Calculated properties

Calculations on Mg2Ru5Sn3 in C2/m, monoclinic (compare: mixture) with RPBE yield a V_0 (RPBE) of 16.50 A^3/atom and a ΔE_f (RPBE) of -0.085 eV atom⁻¹. With DFT (PBE), we obtain for NaBaLuCl6 in P-31c, trigonal a total magnetic moment per atom of 0.00 μB/atom. With r2SCANh, we obtain for half-Heusler LiMgSb a calculated band-gap energy of 1.71 eV. Calculations on Fe2P-type Mn2P in P-62m with r2SCAN meta-GGA yield an E_form of -0.54 eV atom⁻¹. Calculations on Au3Tl2Te2 in C2/m with r2SCAN+rVV10 yield a total magnetic moment per atom of 0.00 μB/atom. Calculations on Na2MgGaF7 weberite with r2SCAN meta-GGA yield an E_form of -3.24 eV atom⁻¹. Calculations on Ni3Fe2GeO8 in R3m, rhombohedral with r2SCAN meta-GGA yield a calculated E_g (direct) of 1.34 eV. With DFT (PBE), we obtain for C15b MgCu4Sn a theoretical density of 7.42 g/cm^3, an E_compound − E_competing phases of -38 meV/atom, a cohesive energy of 3.26 eV atom⁻¹ and a total DOS at the Fermi energy of 0.16 per eV per atom. With r2SCAN+U, we obtain for TlFeO3 in Pnma, orthorhombic a mean atomic volume of 11.4 A^3/atom. Measurements on it find a volume of 11.28 Å³/atom (diffraction). With r2SCAN meta-GGA, we obtain for beta-Sn in I41/amd (no spin) a mean atomic volume of 27.6 A^3/atom. In the lab, Sn (I41/amd) shows a volume of 27.06 Å³/atom (298 K, diffraction). Calculations on Th3Pt3Bi4 in I-43d, cubic with HSE06 hybrid DFT yield a calculated band-gap energy of 1.07 eV. Calculations on Ba2LuO3Br in P4/nmm, tetragonal with r2SCAN meta-GGA yield a mean atomic volume of 20.7 A^3/atom. Calculations on Co2FeSi in Fm-3m (transition: Curie) with PBE disordered spins, mean field yield a mean-field estimate of the Curie point from a disordered-spin calculation of 922 K. Calculations on RbMnFeS3 in C2/c, monoclinic with r2SCAN+rVV10 yield a site magnetic moment (max.) of 3.90 Bohr magnetons and a min(E_non-FM) − E_FM of -389 meV per magnetic atom. With DFT (PBE), we obtain for FeSi-type OsSi in P213, cubic a mean atomic volume of 13.7 A^3/atom. In the lab, OsSi (P213) shows a volume of 13.22 Å³/atom (diffraction). Calculations on PbPdF6 in R-3m with r2SCAN meta-GGA yield a mean atomic volume of 13.4 A^3/atom. With r2SCAN+rVV10, we obtain for Sc2BCl in R-3m, rhombohedral a theoretical density of 3.26 g/cm^3, a cohesive energy of 5.18 eV atom⁻¹ and a total DOS at the Fermi energy of 0.146 per eV per atom. With DFT (PBE), we obtain for Gd3PSe3 in R3c, rhombohedral a calculated band-gap energy of 0.70 eV. Calculations on HgRe2O8 in P-3, trigonal with r2SCAN meta-GGA yield a high-frequency dielectric constant ε_∞ (r2SCAN) of 3.23. With r2SCAN meta-GGA, we obtain for YPb2 in Cmcm, orthorhombic a mean atomic volume of 28.5 A^3/atom. Measurements on it find a volume of 27.77 Å³/atom (diffraction). Calculations on PbThF6 in I41/amd, tetragonal with r2SCAN+rVV10 yield a total magnetic moment per atom of 0.00 μB/atom. With DFT (PBEsol), we obtain for TiMo2C2 in Cmc21, orthorhombic a calculated band-gap energy of 0.00 eV. Calculations on NiSiP in P213, cubic with the learned potential PET-OMATPES, at its own relaxed structure and not DFT's yield a MLIP equilibrium volume V_0 of 13.88 A^3/atom, an E_form (relaxed and evaluated with an ML potential) of -0.124 eV atom⁻¹ and an energy relative to competing phases after MLIP-only relaxation of 271 meV/atom. Calculations on KClO4 in P21/m, monoclinic with r2SCAN meta-GGA yield an E_form of -0.73 eV atom⁻¹. Experimentally, KClO4 (Pnma) has a formation enthalpy of -103.22 kcal/mol (298 K, bomb calorimetry). With DFT (PBEsol), we obtain for Ag2AuIn5Bi in I-4m2, tetragonal an average linear CTE at 300 K from full quasi-harmonic PBEsol calculations of 20.9 ppm/°C and a PBEsol share of the thermal expansion from γ > 0 modes offset by γ < 0 modes at 300 K of 0.0 %. With r2SCAN+rVV10, we obtain for MgI2 in P63mc, hexagonal a calculated band-gap energy of 3.95 eV. Calculations on K2TeO4 in I4/mmm with r2SCAN+rVV10 yield a total magnetic moment per atom of 0.00 μB/atom. With r2SCAN+U, we obtain for CdMoF6 in R-3, rhombohedral (remark: the magnetic order is undecided) a total magnetic moment per atom of 0.25 μB/atom. Calculations on Y2WMoN6 in Pc, monoclinic with r2SCAN meta-GGA yield a theoretical density of 7.43 g/cm^3 and a cohesive energy of 6.19 eV atom⁻¹. With rev-vdW-DF2, we obtain for PmHBr2 in P63/mmc (remark: 4f moments left out) a net magnetic moment per unit area of a freestanding monolayer of 0 μB per nm². With r2SCAN meta-GGA, we obtain for LiRhSi in P4/nmm, tetragonal a theoretical density of 4.74 g/cm^3, a cohesive energy of 4.59 eV atom⁻¹ and a total DOS at the Fermi energy of 0.19 per eV per atom. With r2SCAN meta-GGA, we obtain for LaPtSi in I41md a modulus of rigidity of 39 GPa and a Young modulus of 105 GPa.